Computed values

crystal & symmetry & system & theory & remark & computed band gap [eV] & expt. \\
\hline
AuCu$_4$Pt$_4$ & No. 44 & - & DFT (PBEsol) & - & 0.00 & - \\
(11$\bar{2}$0) C$_4$HfV$_3$ surface & No. 166 & film thickness 7.5 Å & BLYP & - & 0.00 & - \\
AgIn8 & I4/mmm & - & r2SCAN+rVV10 & - & 0.00 & - \\
(10$\bar{1}$0) Au$_2$BaMgZn$_2$ surface & No. 164 & film thickness 15.6 Å & HISS & - & 0.00 & - \\
(110) Cu$_2$ZnZr surface & No. 225 & film thickness 10.8 Å & DFT (PBEsol) & - & 0.00 & - \\
Ag4Hg2SeSI4 & Cm & - & HSE06 hybrid DFT & - & 2.28 & - \\
(010) Cu$_2$I$_3$ surface & No. 9 & film thickness 6.1 Å & HSE06 hybrid DFT & - & 0.00 & - \\
Au$_3$Bi$_2$In$_2$ & No. 12 & - & SG4 & - & 0.00 & - \\
westerveldite (iron arsenide) & - & (001)-oriented surface, film thickness 11.8 Å & PBEsol+DMFT & not the ground state & 0.00 & bulk FeAs (Pnma): band gap = 0 eV (metallic, no gap) \\
Ag8Al & I4/mmm & (001) surface, 6.1 Å film & HSE06 hybrid DFT & - & 0.00 & - \\
Rh3In & I4/mmm & (100) surface, 5.9 Å film & HSE06 hybrid DFT & - & 0.00 & - \\
magnesium cyanamide & - & (11$\bar{2}$0)-oriented slab, approx. thickness 8 Å, Zn instead of the outermost Mg & DFT-LDA & - & 2.93 & - \\
(100) CoHfSi surface & No. 129 & film thickness 5.5 Å & r2SCAN meta-GGA & - & 0.00 & - \\
(100) gadolinium ditelluride surface & No. 129 & film thickness 8.8 Å & DFT (PBEsol) & - & 0.36 & - \\
(110) AlMoN$_3$Zr surface & No. 107 & film thickness 8.6 Å & DFT-LDA & - & 0.00 & - \\
(11$\bar{2}$0) ordered Cd$_{0.25}$Zn$_{0.75}$S surface & No. 160 & film thickness 5.8 Å & HSE06 hybrid DFT & - & 3.36 & Cd0.25Zn0.75S (alloy, P63mc): band gap = 3.2 eV (film, optical absorption) \\